Calculated properties

rock-salt SnTe in Fm-3m by r2SCAN0 => incompressibility 46 GPa; vs experimental value: bulk modulus 37.8 GPa (isotropic average of measured elastic constants)
Fe<sub>3</sub>Al<sub>2</sub>Si<sub>4</sub> in Cmcm by LAK => μ<sub>spin</sub>(Fe) 1.40 Bohr magnetons
Cs<sub>2</sub>Cd<sub>3</sub>Te<sub>4</sub> in Ibam by r2SCAN0 => calculated smallest direct band-gap energy E<sub>g</sub>,dir 3.42 eV; vs experimental value: band gap 2.45 eV (direct)
spinel zinc cobaltite by HSE06+D3 (remark: the highest of several) => zone-center LO phonon frequency 764 cm^-1
MnAl2O4 spinel in Fd-3m by r2SCAN+U => cell volume per atom 9.9 Å³ per atom
fayalite (iron orthosilicate) by HSE06+D3 (remark: D3 may have made this false; in its own antiferromagnetic order) => net spin moment 0.00 μ_B/atom
orthorhombic europium(III) fluoride by HSE06+D3 => heat of formation -3.95 eV atom⁻¹; vs experimental value: formation enthalpy -1584.1 kJ/mol (orthorhombic, 298.15 K)
CoPS3 in C2/m by r2SCANh => Debye temperature 292 K
TaPt3 in P21/m by r2SCANh => cell volume per atom 15.5 Å³ per atom; vs experimental value: volume 15.35 Å³/atom (diffraction)
marcasite-type ruthenium diphosphide by rev-vdW-DF2 => calculated smallest direct band-gap energy E<sub>g</sub>,dir 0.96 eV
rock-salt thorium monocarbide by DFT (PBE) => cell volume per atom 19.1 Å³ per atom
A15 Ti3Ir in Pm-3n by DFT (PBE) => cell volume per atom 15.8 Å³ per atom; vs experimental value: volume 15.71 Å³/atom (diffraction)